First-principles data

CaC6 (space group P63/mmc, No. 194); r2SCAN; modulus of elasticity in shear: 111 GPa; Young's modulus of elasticity: 273 GPa; lateral contraction ratio ν: 0.23; calculated density: 2.58 g/cc; B: 121 GPa; Ranganathan–Ostoja-Starzewski anisotropy index: 15 [lab value: CaC6 (rhombohedral, R-3m): bulk modulus 119 GPa (300 K, synchrotron x-ray diffraction in diamond-anvil cell)]
Th2Ta6O19 (space group P63/mcm); r2SCAN; principal component of the electric field gradient at the thorium site: 28.6 ×10²¹ V/m²; asymmetry parameter of the electric field gradient at Th: 0.00; abs(C_Q) for Th: 2153 MHz; Th NQR frequency ν_NQR (highest line): 646 MHz; principal component of the electric field gradient at the tantalum site: 31.1 ×10²¹ V/m²; asymmetry parameter of the electric field gradient at Ta: 0.46
MnFe2Ru (space group F-43m, No. 216); r2SCAN; reflectance trough wavelength: 410 nm; reflectivity at the bottom of the spectral dip: 58 %
ScRhCu2 (space group I4/mmm, No. 139); r2SCAN; principal component of the electric field gradient at the scandium site: 0.39 ×10²¹ V/m²; asymmetry parameter of the electric field gradient at Sc: 0.00; abs(C_Q) for Sc: 2.07 MHz; Sc NQR frequency ν_NQR (highest line): 0.443 MHz; principal component of the electric field gradient at the rhodium site: -19.6 ×10²¹ V/m²; asymmetry parameter of the electric field gradient at Rh: 0.00
MgPtGa3 (space group I4mm, No. 107); r2SCAN; DOS at the Fermi level (SOC included): 0.30 per eV per atom
Ti6CoTe2 (space group P-62m, No. 189); r2SCAN; unscreened plasma energy of the conduction electrons: 2.69 eV; lowest of the three principal unscreened plasma energies: 1.41 eV; lowest volume plasmon energy E_p: 18.07 eV; solar absorptivity of the opaque material: 43 %; luminous transmittance of a 10 nm thick film: 24 %; spectral extent of optical hyperbolicity: 0.00 eV
FrAuPo2 (space group P4/mbm, No. 127); r2SCAN+SOC; valence-band spin splitting: 0.00 meV; valence-band spin-splitting coefficient α: 0.00 eV Å; energy separation of the spin-split conduction bands: 0.00 meV; conduction-band spin-splitting coefficient α: 0.00 eV Å
C8H18N8O4S2 (space group P21/c, No. 14); r2SCAN+rVV10 shifted to the HSE06 gap; direct optical absorption onset E_onset at 1 μm⁻¹: 4.46 eV; calculated energy difference ΔE (absorption onset minus band gap): 0.07 eV; direct optical absorption onset E_onset at 10 μm⁻¹: 4.51 eV; α_dir(589 nm): 0.00 per μm; limiting efficiency of a 0.5-micrometre-thick solar cell based on the direct absorption spectrum: 0.0 %